Computed values

Q: What does MACE-MPA-0 (machine-learned potential) give for HgZnSeTe (R3m) (-3% uniaxial strain along [0001], other dimensions held) (remark: without LO-TO splitting)?
A: The highest phonon wavenumber at q = 0 (without LO–TO splitting) is 197 cm^-1.

Task: estimate the PET-MAD-S 1.6+D3(BJ) (machine-learned potential) result for trigonal ordered In0.25Ga0.75Se0.75S0.25 (P3m1) (uniaxially strained by +4.5% along [1-100]) (remark: without LO-TO splitting).
Answer: highest phonon wavenumber at q = 0 (without LO–TO splitting) 303 cm^-1

Task: estimate the PET-OMat-S (machine-learned potential) result for trigonal Cu5FeSe6 (P3m1) (remark: without LO-TO splitting).
Answer: highest phonon wavenumber at q = 0 (without LO–TO splitting) 246 cm^-1

Q: What does GGA-PBE give for tetragonal PtNi2 (I4/mmm) (remark: without LO-TO splitting)?
A: The highest phonon wavenumber at q = 0 (without LO–TO splitting) is 246 cm^-1.

Q: What does PET-OMat-S (machine-learned potential) give for Sr2CuCrO4 (P4/mmm) (remark: not the ground state; without LO-TO splitting)?
A: The highest phonon wavenumber at q = 0 (without LO–TO splitting) is 553 cm^-1.

Task: estimate the MACE-MPA-0 (machine-learned potential) result for tetragonal TaSiAs (P4/nmm) (remark: without LO-TO splitting).
Answer: highest phonon wavenumber at q = 0 (without LO–TO splitting) 341 cm^-1
Measurements on TaSiAs (P4/nmm) find a highest zone-centre phonon of 420 cm⁻¹ (nanostructure, Raman).

Q: What does GGA-PBE give for orthorhombic PbSi3Ge4 (Amm2) (remark: without LO-TO splitting)?
A: The highest phonon wavenumber at q = 0 (without LO–TO splitting) is 372 cm^-1.

Q: What does PET-MAD-S 1.6 (machine-learned potential) give for orthorhombic CuGaSeTe (I2_12_12_1) (ε_biax = +1% in the (001) plane) (remark: without LO-TO splitting)?
A: The highest phonon wavenumber at q = 0 (without LO–TO splitting) is 217 cm^-1.

Task: estimate the PET-OMat-S (machine-learned potential) result for cubic GaPb3 (Fm-3m) (remark: without LO-TO splitting).
Answer: highest phonon wavenumber at q = 0 (without LO–TO splitting) 65 cm^-1

Task: estimate the GFN1-xTB (tight binding) result for orthorhombic ordered InP0.25As0.75 (Cmm2) (ε_biax = +3.6% in the (100) plane) (remark: without LO-TO splitting).
Answer: highest phonon wavenumber at q = 0 (without LO–TO splitting) 308 cm^-1

Task: estimate the BLYP+D3 result for ZnTe (F-43m) (remark: without LO-TO splitting).
Answer: highest phonon wavenumber at q = 0 (without LO–TO splitting) 181 cm^-1
Experimentally, it has a highest zone-centre phonon of 176.8 cm⁻¹ (inelastic neutron scattering at room temperature).

Task: estimate the PET-OMat-S (machine-learned potential) result for trigonal NbSiC2 (P3m1) (remark: without LO-TO splitting).
Answer: highest phonon wavenumber at q = 0 (without LO–TO splitting) 772 cm^-1

Q: What does GGA-PBE give for cubic ordered Mg0.5Cd0.5Ga2O4 (F-43m) (ε_biax = -2% in the (001) plane) (remark: without LO-TO splitting)?
A: The highest phonon wavenumber at q = 0 (without LO–TO splitting) is 720 cm^-1.

Task: estimate the SevenNet-l3i5 (machine-learned potential) result for RuTaCN (P63mc) (remark: without LO-TO splitting).
Answer: highest phonon wavenumber at q = 0 (without LO–TO splitting) 626 cm^-1

Task: estimate the PBE+D4 result for tetragonal ordered In0.5Al0.5Sb (I-42d) (+3% (001) biaxial strain, out-of-plane dimension fixed) (remark: without LO-TO splitting).
Answer: highest phonon wavenumber at q = 0 (without LO–TO splitting) 287 cm^-1

Task: estimate the PET-OMAD-S (machine-learned potential) result for trigonal Y3Sc2InSb6 (P3m1) (remark: without LO-TO splitting).
Answer: highest phonon wavenumber at q = 0 (without LO–TO splitting) 224 cm^-1

Q: What does r²SCAN give for 2H-gallium antimonide (+1% (0001) biaxial strain, out-of-plane dimension fixed) (remark: without LO-TO splitting)?
A: The highest phonon wavenumber at q = 0 (without LO–TO splitting) is 222 cm^-1.
In experiments on GaSb (F-43m), the highest zone-centre phonon is 226 cm⁻¹ (by Raman scattering, on a bulk sample).

Task: estimate the SevenNet-l3i5 (machine-learned potential) result for rhombohedral Cu2Cl3 (R-3c) (remark: without LO-TO splitting).
Answer: highest phonon wavenumber at q = 0 (without LO–TO splitting) 229 cm^-1

Q: What does PET-MAD-S 1.6 (machine-learned potential) give for hcp Cu (P63/mmc) (remark: without LO-TO splitting)?
A: The highest phonon wavenumber at q = 0 (without LO–TO splitting) is 256 cm^-1.

Q: What does r²SCAN give for cubic SiTi (Fm-3m) (remark: without LO-TO splitting)?
A: The highest phonon wavenumber at q = 0 (without LO–TO splitting) is 399 cm^-1.

Task: estimate the SevenNet-0 (machine-learned potential) result for rhombohedral ordered Ga0.5Al0.5Sb (R3m) (remark: without LO-TO splitting).
Answer: highest phonon wavenumber at q = 0 (without LO–TO splitting) 280 cm^-1

Q: What does SevenNet-l3i5 (machine-learned potential) give for tetragonal ordered YSc0.5In0.5N2 (I4/mmm) (remark: without LO-TO splitting)?
A: The highest phonon wavenumber at q = 0 (without LO–TO splitting) is 501 cm^-1.

Task: estimate the GGA-PBEsol result for ThGa2 (P6/mmm) (-0.75% biaxial strain in the (0001) plane) (remark: without LO-TO splitting).
Answer: highest phonon wavenumber at q = 0 (without LO–TO splitting) 276 cm^-1

Q: What does SevenNet-0 (machine-learned potential) give for monoclinic Ca2HfRuO6 (C2/m) (remark: without LO-TO splitting)?
A: The highest phonon wavenumber at q = 0 (without LO–TO splitting) is 738 cm^-1.

Q: What does GGA-PBEsol give for trigonal Ti3AlN4 (P3m1) (remark: without LO-TO splitting)?
A: The highest phonon wavenumber at q = 0 (without LO–TO splitting) is 684 cm^-1.

Q: What does r²SCAN give for cubic ordered Sn0.25Si0.75C (P-43m) (uniaxially strained by -1.2% along [111]) (remark: without LO-TO splitting)?
A: The highest phonon wavenumber at q = 0 (without LO–TO splitting) is 816 cm^-1.

Task: estimate the GGA-PBEsol result for trigonal CdPb2SeTe2 (P3m1) (remark: without LO-TO splitting).
Answer: highest phonon wavenumber at q = 0 (without LO–TO splitting) 146 cm^-1

Q: What does r2SCAN+D4 give for cubic Li3Au (Fm-3m) (remark: doubtful; without LO-TO splitting)?
A: The highest phonon wavenumber at q = 0 (without LO–TO splitting) is 469 cm^-1.

Task: estimate the PW91 result for CdZnO2 (P-4m2) (remark: without LO-TO splitting).
Answer: highest phonon wavenumber at q = 0 (without LO–TO splitting) 476 cm^-1

Q: What does SevenNet-0 (machine-learned potential) give for tetragonal PbLaAlO4 (I4mm) (remark: without LO-TO splitting)?
A: The highest phonon wavenumber at q = 0 (without LO–TO splitting) is 602 cm^-1.

Q: What does MACE-MPA-0 (machine-learned potential) give for tetragonal NbZrO4 (P-4m2) (remark: without LO-TO splitting)?
A: The highest phonon wavenumber at q = 0 (without LO–TO splitting) is 566 cm^-1.

Task: estimate the r²SCAN result for tetragonal Ca4SbBiO (I4mm) (remark: without LO-TO splitting).
Answer: highest phonon wavenumber at q = 0 (without LO–TO splitting) 326 cm^-1